compound  symmetry  system  method  remark  result  expt.
TiZrV2N4  P3m1  -  PET-OMat-S (machine-learned potential)  -  lowest optical phonon at the zone centre (negative if imaginary) 143.1 cm⁻¹  -
Ga1 Nb1 O4  F-43m, no. 216  ε_[110] = +0.75%, uniaxial  N12  -  lowest optical phonon at the zone centre (negative if imaginary) 41.05 cm⁻¹; mean electronic relative permittivity 2.360; long-wavelength refractive index (mean over directions) 1.536  -
Cl5 K2 S1 Ta1  I4mm, no. 107  -  r²SCAN  -  lowest optical phonon at the zone centre (negative if imaginary) -44.68 cm⁻¹; mean electronic relative permittivity 3.167; long-wavelength refractive index (mean over directions) 1.780; birefringence (extraordinary less ordinary index) 0.070  -
Hf1 Pt1 S8 V2  C2/m, no. 12  -  GGA-PBEsol  -  lowest optical phonon at the zone centre (negative if imaginary) -78.01 cm⁻¹  -
Al1 As3 In4 N2  R3m, no. 160  fixed Ga4AlN2As3 cell  PET-OMAD-S (machine-learned potential)  -  lowest optical phonon at the zone centre (negative if imaginary) -54.04 cm⁻¹  -
Co1 Pt3  Pm-3m, no. 221  (001)-plane biaxial strain: +1.5%  MEAM (force field)  -  lowest optical phonon at the zone centre (negative if imaginary) 116.5 cm⁻¹  -
Ba4 S2 Se1 Te1  Pmmm, no. 47  ε_[001] = +0.5%, uniaxial  r²SCAN  -  lowest optical phonon at the zone centre (negative if imaginary) 40.89 cm⁻¹; mean electronic relative permittivity 4.731; long-wavelength refractive index (mean over directions) 2.175  -
ordered Mg0.75Cd0.25O  R-3m, no. 166  -  LDA  -  lowest optical phonon at the zone centre (negative if imaginary) 121.2 cm⁻¹  -
ordered InAs0.4Sb0.6  R3m, no. 160  -  r²SCAN  -  lowest optical phonon at the zone centre (negative if imaginary) 26.89 cm⁻¹  -
cooperite (PtS)  -  ε_[100] = -1%, uniaxial  WC  -  lowest optical phonon at the zone centre (negative if imaginary) 105.1 cm⁻¹  -
La1 Li1 Pb1 Se1 Te2  Cmcm, no. 63  -  MACE-MPA-0 (machine-learned potential)  -  lowest optical phonon at the zone centre (negative if imaginary) -26.80 cm⁻¹  -
As1 Br6 Li2 Tl1  R-3, no. 148  fixed Li2TlSbBr6 cell  GGA-PBEsol  -  lowest optical phonon at the zone centre (negative if imaginary) 26.91 cm⁻¹  -
Sn3AsO4F3  R3  -  SevenNet-l3i5 (machine-learned potential)  -  lowest optical phonon at the zone centre (negative if imaginary) 39.34 cm⁻¹  -
Ba1 F1 Sc1 Si1  P4/nmm, no. 129  (100)-plane biaxial strain: +0.75%  GGA-PBEsol  -  lowest optical phonon at the zone centre (negative if imaginary) 61.43 cm⁻¹  -
Be1 Cd1 S4 Zn2  Amm2, no. 38  -  r²SCAN  -  lowest optical phonon at the zone centre (negative if imaginary) 50.11 cm⁻¹; mean electronic relative permittivity 5.347; long-wavelength refractive index (mean over directions) 2.312  -
PbInN  P4/nmm  -  GGA-PBEsol  -  lowest optical phonon at the zone centre (negative if imaginary) -187.6 cm⁻¹  -
Ga1 Hf1 Ni4  Cmmm, no. 65  -  SevenNet-0 (machine-learned potential)  -  lowest optical phonon at the zone centre (negative if imaginary) -59.73 cm⁻¹  -
In3 N1 P2  I-4m2, no. 119  -  r²SCAN  doubtful: differences from other cells or methods may come from unequal k-meshes, smearings or other settings  lowest optical phonon at the zone centre (negative if imaginary) 59.78 cm⁻¹  -
Al1 Cd4 In1 Si2 Sr2  C2, no. 5  external pressure of 0.5 GPa  r²SCAN  -  lowest optical phonon at the zone centre (negative if imaginary) 50.43 cm⁻¹  -
SnMoS2Se2  P3m1  -  r2SCAN+rVV10  -  lowest optical phonon at the zone centre (negative if imaginary) 16.44 cm⁻¹  -
anticotunnite Li2O  -  ε_[010] = +1%, uniaxial  r²SCAN  -  lowest optical phonon at the zone centre (negative if imaginary) 157.2 cm⁻¹; mean electronic relative permittivity 2.868; long-wavelength refractive index (mean over directions) 1.693  unstrained Li2O (Fm-3m): electronic permittivity = 2.68 (infrared reflectivity), refractive index = 1.644 (at 589.3 nm, 293 K)
Ag3 K1 Se4 Zr1  P-43m, no. 215  ε_[110] = -0.8%, uniaxial  PET-OMat-S (machine-learned potential)  -  lowest optical phonon at the zone centre (negative if imaginary) 38.01 cm⁻¹  -
Be4 Hg1 S5  I-4m2, no. 119  under uniaxial strain of -3% in the [110] direction, other dimensions fixed  GGA-PBEsol  -  lowest optical phonon at the zone centre (negative if imaginary) 28.48 cm⁻¹; mean electronic relative permittivity 6.310; long-wavelength refractive index (mean over directions) 2.512  -
Cd1 Mg1 S1 Se1  Pmm2, no. 25  (001) in-plane biaxial strain of -2.25%, no out-of-plane cell relaxation  HSE  -  lowest optical phonon at the zone centre (negative if imaginary) 39.02 cm⁻¹  -